Simulation summary

Lu2BiSbO6 (space group R3), +1% biaxial strain in the (0001) plane; DFT (PBEsol); static dielectric constant κ 14.3
LuOH (space group R-3m); DFT (r2SCAN); static dielectric constant κ 14.3
Ga2SeTe2 (space group Imm2), ε_biax = +1% in the (001) plane; DFT (r2SCAN); static dielectric constant κ 11.4
NbLa2AsO8 (space group I-4m2), ε_biax = +2% in the (100) plane; DFT (r2SCAN); static dielectric constant κ 12.9
AlRhF6 (aluminum rhodium fluoride) (space group R-3); DFT (r2SCAN); static dielectric constant κ 5.0
TiHf2O6 (titanium hafnium oxide) (space group P-31m); DFT (LDA); static dielectric constant κ 69.8
CdCN2 (space group R-3m); DFT (r2SCAN); static dielectric constant κ 11.1
Ga3PO7 (space group R3m); DFT (r2SCAN); static dielectric constant κ 8.8
Au2SbAsS4 (space group P1), ε_biax = -2% in the (010) plane; DFT (PBEsol) (remark: doubtful); static dielectric constant κ 21.6
rhombohedral AlBiO3 (space group R3c); DFT (r2SCAN); static dielectric constant κ 47.4 [lab value: static permittivity = 94.2 (rhombohedral, ceramic, 298 K)]
CsAgBr2 (space group R-3m), on the lattice of RbAgBr2; DFT (PBEsol); static dielectric constant κ 7.7
TiSi3C4 (space group P3m1); DFT (PBEsol); static dielectric constant κ 15.1
chalcopyrite LiInTe2 (space group I-42d), +2.4% biaxial strain in the (110) plane; DFT (PBEsol); static dielectric constant κ 10.2 [lab value: unstrained LiInTe2 (tetragonal, I-42d): static permittivity = 7.9]
CsAuZnSe2 (cesium gold zinc selenide) (space group Cmme), applied [001]–[100] shear of +1.12%; DFT (PBEsol); static dielectric constant κ 11.0
SrBaNBr (space group R-3m); DFT (r2SCAN); static dielectric constant κ 19.3
Al2Na2PoTe3 (space group Fmm2); DFT (PBEsol) (remark: doubtful); static dielectric constant κ 16.5
HfTi3Sn2C6 (hafnium titanium tin carbide) (space group P3m1); DFT (PBEsol) (remark: doubtful); static dielectric constant κ 23.3
LiSrSF (space group P4/nmm); DFT (r2SCAN); static dielectric constant κ 10.0
ZnSrSeO5 (space group C2/c); DFT (PBEsol) (remark: doubtful); static dielectric constant κ 18.0
Ba2LaNbO6 (barium lanthanum niobium oxide) (space group C2/m), -1% axial strain in the [010] direction; r2SCAN+D3(BJ); static dielectric constant κ 42.2 [lab value: unstrained Ba2LaNbO6 (C2/m): static permittivity = 45 (Hakki-Coleman resonator)]
Sr2AuBiO6 (strontium gold bismuth oxide) (space group C2/m), ε_biax = +0.8% in the (010) plane; DFT (r2SCAN); static dielectric constant κ 15.1
MgCaO2 (magnesium calcium oxide) (space group R3m), 4 GPa; r2SCAN+D4; static dielectric constant κ 6.3
FrK4Br5 (francium potassium bromide) (space group Immm), +1.2% axial strain in the [010] direction; DFT (PBEsol); static dielectric constant κ 7.0
CsRbCa2As2 (cesium rubidium calcium arsenide) (space group P4mm); DFT (r2SCAN); static dielectric constant κ 11.5
Mg3Zn2Se5 (magnesium zinc selenide) (space group I-4m2), +3% uniaxial deformation along [110], cell otherwise fixed; DFT (r2SCAN); static dielectric constant κ 8.1
BeZnS2 (beryllium zinc sulfide) (space group Pmn21); DFT (PBEsol); static dielectric constant κ 8.3
AlIn3P4 (aluminum indium phosphide) (space group P-43m), -1% axial strain in the [111] direction; DFT (PBEsol) (remark: doubtful); static dielectric constant κ 12.9
LiAgS (lithium silver sulfide) (space group Cmme); DFT (PBEsol); static dielectric constant κ 8.9
LiLa2TaS4O2 (space group P1); DFT (PBEsol); static dielectric constant κ 23.9
Mg2SiO4 (space group I-42d), 6 GPa; DFT (PBEsol); static dielectric constant κ 8.1 [lab value: Mg2SiO4 (forsterite, orthorhombic, Pnma) at ambient pressure: static permittivity = 6.2]
rhombohedral beta-CuCNS, -1% axial strain in the [11-20] direction; DFT (r2SCAN); static dielectric constant κ 5.3
GeHfO4 (space group P21/c); DFT (PBEsol) (remark: doubtful: two programs disagree under PBEsol); static dielectric constant κ 32.0